[DFT-r2SCAN] ZnGa10O16 (R3m): volume per atom = 10.4 A^3/atom
[r2SCAN+U+rVV10] Sr2Fe2O5 (Ima2): volume per atom = 13.5 A^3/atom; vs expt.: volume 13.57 Å³/atom (diffraction)
[DFT-r2SCAN] SrBiO3 (P21/c): volume per atom = 15.5 A^3/atom; vs expt.: volume 15.38 Å³/atom (diffraction)
[DFT-r2SCAN] NbW2 (Fmmm): volume per atom = 16.5 A^3/atom
[r2SCANh] langasite-type La3Ga5SnO14: volume per atom = 13.2 A^3/atom; vs expt.: volume 13.19 Å³/atom (diffraction)
[vdW-DF3-opt2] HfSb (Cmcm): volume per atom = 22.7 A^3/atom
[DFT-r2SCAN] CsCd4As3 (P4/mmm): volume per atom = 28.1 A^3/atom; vs expt.: volume 27.29 Å³/atom (200 K, diffraction)
[DFT-r2SCAN] Th6Mn23-type Lu6Fe23: volume per atom = 14.7 A^3/atom
[DFT-r2SCAN] RbNb4O5F (P4/mmm): volume per atom = 13.4 A^3/atom
[r2SCAN+rVV10] Ag3AsS4 (I-42m): volume per atom = 22.3 A^3/atom; vs expt.: Ag3AsS4 (Pmn21): volume 22.33 Å³/atom (diffraction)
[DFT-r2SCAN] Ti2NbAl5 (I4/mmm): volume per atom = 15.9 A^3/atom
[DFT-HSE06] Ag2InGaO4 (P2/m): volume per atom = 13.4 A^3/atom
[DFT-r2SCAN] Ir3B2 (Fdd2): volume per atom = 11.9 A^3/atom
[r2SCAN+rVV10] ScIn3S6 (R3): volume per atom = 21.8 A^3/atom
[optB86b-vdW] Sn2O3 (P21/c): volume per atom = 15.3 A^3/atom
[DFT-r2SCAN] Heusler Co2MnSb (Fm-3m): volume per atom = 13.3 A^3/atom
[DFT-PBEsol] Pr2SbO2 (I4/mmm): volume per atom = 21.8 A^3/atom
[DFT-r2SCAN] Mg6FeO8 (Fm-3m): volume per atom = 9.8 A^3/atom
[r2SCAN0] Li3Ca2SbO6 (C2/m): volume per atom = 11.4 A^3/atom
[DFT-r2SCAN] ZrTa2N4 (C2/m): volume per atom = 12.3 A^3/atom
[DFT-r2SCAN] SiTe (Pnma): volume per atom = 28.4 A^3/atom
[r2SCAN+rVV10] In4AsTe3 (I4/mmm): volume per atom = 27.8 A^3/atom
[DFT-HSE06] Sr2La2O5 (Cmce): volume per atom = 15.9 A^3/atom
[DFT-r2SCAN] Sc2AsS (R-3m): volume per atom = 19.2 A^3/atom